Compound	Space group	System	Functional	Remark	Result	experimental value
KLaTi$_2$O$_6$	I-42m, No. 121	(001) biaxial strain, ε$_∥$ = +3%, ε$_⊥$ = 0	GGA-PBEsol	-	calculated bandgap 1.78 eV	-
tetragonal tungsten silicide	I4/mmm, No. 139	-	GGA-PBE	-	lowest optical-branch frequency at the BZ center (negative for an imaginary mode) 252.3 cm⁻¹	-
Mg$_2$SnCdSe$_4$	P4/mmm, No. 123	-	GGA-PBEsol	-	ΔH$_f$ -0.81 eV per atom	-
YLuSi$_2$O$_7$	C2, No. 5	biaxially strained by -0.8% in the (001) plane	PET-OMAD-S (machine-learned potential)	-	volume per atom 12.7 Å³/atom	-
ordered MoSe$_{1.5}$Te$_{0.5}$	P3m1, No. 156	[11-20] axis strained uniaxially by -0.5%	HSE06@PBE	-	calculated bandgap 1.01 eV	MoSe1.5Te0.5 (alloy, P63/mmc): optical gap = 1.42 eV (1 layer, photoluminescence peak)
Mg$_2$Te$_3$O$_8$	C2/c, No. 15	-	HSE06@PBE	-	calculated bandgap 4.74 eV	-
As2Se3	-	sheet, +2.4% biaxial strain in its plane	PBE+D3	-	calculated E$_g$ (direct) 1.865 eV	-
ordered Mg$_{0.5}$Zn$_{1.5}$SnSe$_3$	P31m, No. 157	-	DFT-LDA	-	ΔH$_f$ -0.51 eV per atom	-
B$_{13}$Ge$_2$	R-3m, No. 166	-	r²SCAN	-	DOS within ~0.4 eV of E$_F$ 0.134 states/eV per atom	-
Co$_2$AgAl$_2$	I4/mmm, No. 139	-	SevenNet-l3i5 (machine-learned potential)	doubtful: it relaxed to a cell whose proportions differ from the given one's by over 8%	Hill shear modulus 42.10 GPa; VRH Young's modulus 115.4 GPa; elastic stiffness coefficient c$_{11}$ 208.6 GPa; elastic stiffness coefficient c$_{12}$ 167.9 GPa; elastic stiffness coefficient c$_{13}$ 120.2 GPa; elastic stiffness coefficient c$_{33}$ 155.9 GPa	-
3R-gallium monoselenide	-	biaxially strained by +0.75% in the (0001) plane	PBE+D3(BJ)	-	strain along the (0001) plane normal -0.503 %	-
Fe$_6$PdSn$_4$	R-3m, No. 166	-	PET-OMat-S (machine-learned potential)	-	Hill shear modulus 23.91 GPa; VRH Young's modulus 66.15 GPa; elastic stiffness coefficient c$_{11}$ 139.2 GPa; elastic stiffness coefficient c$_{12}$ 76.18 GPa; elastic stiffness coefficient c$_{13}$ 59.51 GPa; elastic stiffness coefficient c$_{33}$ 185.9 GPa	-
L12 PdFe3	Pm-3m	-	r²SCAN	-	calculated bandgap 0.00 eV	-
ordered Sc$_{0.6}$In$_{0.2}$Ga$_{0.2}$N	R3m, No. 160	-	DFT-LDA	-	ΔH$_f$ -1.40 eV per atom	-
ordered Zr$_{0.6}$Ti$_{0.4}$N	C2/m, No. 12	applied [001]–[010] shear of +6.75%	r²SCAN	-	DOS within ~0.2 eV of E$_F$ 0.384 states/eV per atom; strain energy E$_s$ 29.86 meV/atom; shear stress σ$_s$ 12.73 GPa	-
ordered Hf$_{0.25}$Ti$_{0.75}$Si	P2$_1$/m, No. 11	-	PET-OMAD-S (machine-learned potential)	-	ΔH$_f$ -0.85 eV per atom	-
HfTa$_2$C$_2$Si	P-3m1, No. 164	P = 10 GPa	MACE-MPA-0 (machine-learned potential)	-	volume per atom 13.0 Å³/atom	-
Li$_2$CrFeO$_4$	I-4m2, No. 119	-	GGA-PBEsol	doubtful: it includes the strain energy of another functional's geometry	ΔH$_f$ -1.89 eV per atom	-
palladous oxide	Fm-3m, No. 225	-	GGA-PBEsol	-	bulk modulus B$_0$ 205 GPa	-
Mg3PAs	Cmme	-3% biaxial strain in the (100) plane, other dimensions held	PET-OMAD-S+D3(BJ) (machine-learned potential)	-	strain energy E$_s$ 19.23 meV/atom; mean in-plane stress σ$_∥$ (positive = tensile) -5.123 GPa	-
Ag$_4$AlVO$_6$	F222, No. 22	[010] axis strained uniaxially by +3%	GGA-PBE	-	volume per atom 12.6 Å³/atom	-
ordered Zn$_{0.25}$Cd$_{0.75}$Te	P-43m, No. 215	-	r²SCAN	-	ΔH$_f$ -0.56 eV per atom	-
Si$_6$Ge$_3$CSn$_2$	Cm, No. 8	biaxially strained by -2.25% in the (001) plane	r²SCAN	-	length of lattice vector a 16.62 angstrom; cell parameter along the b axis 3.810 angstrom; c-axis length 7.943 angstrom; ρ 4.311 g/cc; mean nearest-neighbour distance 2.265 angstrom; minimum first-shell distance around Ge 2.052 angstrom	-
YScTa$_2$O$_8$	P2, No. 3	[100] axis strained uniaxially by -0.75%	MACE-MPA-0 (machine-learned potential)	-	volume per atom 12.6 Å³/atom	-